First-principles data

Crystal & Symmetry & Method & Volume [Å³/atom] & experimental value \\
\hline
alpha-quartz GeO$_{2}$ & - & SevenNet-0 (machine-learned potential) & 14.3 & volume 13.54 Å³/atom (298 K, diffraction) \\
NbW & Cmme & PBEsol & 16.5 & - \\